Computed values

[DFT-PBEsol] La3AuAl3 (C2/m): density of states within about 0.4 eV of the Fermi level = 0.678 states/eV per atom
[r2SCAN+SOC] HfCu8In3 (Cm), Zn substituting for In (next to 12 Cu, 3 Hf and 1 In), 1 in 9: density of states within about 0.4 eV of the Fermi level = 0.232 states/eV per atom
[SevenNet-l3i5 (machine-learned potential)] CaCo5 (P6/mmm), tantalum dopant on a calcium site (Ta_Ca), 1 of 6 replaced: substitution energy = 0.1 eV
[DFT (LDA)] (010) Pb5SnS6 surface (C2/m), 6.2 Å thin film (remark: doubtful: it includes the strain energy of another functional's geometry): surface energy = 0.7 J/m²
[DFT-HSE06] GaTaO4 (gallium orthotantalate) (I41md): calculated band gap = 4.1 eV [measured: GaTaO4 (P2/c): band gap 4.61 eV (powder, diffuse reflectance)]
[DFT-r2SCAN] (110) SrPbSe2 surface (P4/mmm), 12.3 Å thin film (remark: doubtful): surface energy = 0.2 J/m²
[DFT-PBEsol] Ti3AlC (Pm-3m), zirconium dopant on a titanium site (Zr_Ti), 1 of 24 replaced: density of states within about 0.4 eV of the Fermi level = 0.658 states/eV per atom
[DFT-HSE06] PtSe (P42/m): energy of formation = -0.5 eV per atom
[DFT-HSE06] Zr2TiGeO8 (P2), bismuth dopant on a germanium site (Bi_Ge), 1 of 4 replaced: calculated widest gap near the Fermi level = 1.840 eV, calculated gap between filled and empty levels = 1.087 eV, net spin moment of the cell = 1 μB, largest spin moment on one atom = 0.170 μB
[DFT (LDA)] niobium gallium carbide MAX phase, tin dopant on a gallium site (Sn_Ga), 1 of 8 replaced (remark: doubtful: it includes the strain energy of another functional's geometry): substitution energy = 0.3 eV
[DFT-PBEsol] HgZn2S2Se (R3m): bulk modulus = 65 GPa
[DFT-r2SCAN] TiCo3 (I4/mmm) (remark: doubtful): net moment = 0.9 μB per atom
[DFT-r2SCAN] Ti2MnIr2CoAl2 (P-4m2), neutral titanium vacancy (V_Ti), simulation box of 32 atoms (remark: doubtful): mean outward shift of the defect site's first shell of neighbours = -0.196 Å, largest shift of a host atom = 0.802 Å
[DFT-HSE06] SrAgCrTe3 (P21/m), (010) surface, 4.2 Å film: net moment = 0.5 μB per atom
[DFT-PBEsol] CaMg2PAs (P3m1): calculated band gap = 1.2 eV
[DFT-r2SCAN] (100) BaMgY2O5 surface (Immm), 3.8 Å thin film: ionization potential = 4.4 eV
[DFT-PBEsol] Ca2Pt4NiGe3 (P-4m2), neutral H interstitial, 30-atom cell: density of states within about 0.4 eV of the Fermi level = 0.562 states/eV per atom
[PBEsol+D3(BJ)] (311) α-elemental tin surface (Fd-3m), H-capped slab of thickness 5.9 Å: electron affinity = 3.7 eV
[DFT-HSE06] (100) Pd3Te2 surface (Cmcm), 3.9 Å thin film (remark: doubtful: it includes the strain energy of another functional's geometry): surface energy = 0.3 J/m²
[HSE12] Ag2ZnAsS4 (I-4), germanium dopant on an arsenic site (Ge_As), 1 of 4 replaced (remark: doubtful: the cells may differ in a second way, such as a distortion that only some of them made, so their differences needn't come from the stated change): density of states within about 0.4 eV of the Fermi level = 0.133 states/eV per atom
[HSE12s] (311) fcc platinum surface, 4.7 Å thin film (remark: doubtful: it includes the strain energy of another functional's geometry): surface energy = 1.8 J/m² [measured: Pt (Fm-3m): mean surface energy 2.28 J/m² (solid at melting point)]
[DFT-PBEsol] stannite-type Cu2HgSnS4, nickel dopant on a mercury site (Ni_Hg), 1 of 4 replaced (remark: doubtful: the moment doesn't fit the electron count, so bands are partly filled on this k-mesh): net spin moment of the cell = 1.111 μB, largest spin moment on one atom = 0.593 μB
[MGGAC] LaTiO3 (lanthanum titanium trioxide) (C2/m), (001)-oriented surface, 5.8 Å thin film: electron affinity = 2.5 eV
[DFT-PBEsol] Nb3In (Pm-3n), zirconium dopant on an indium site (Zr_In), 1 of 8 replaced: density of states within about 0.4 eV of the Fermi level = 1.172 states/eV per atom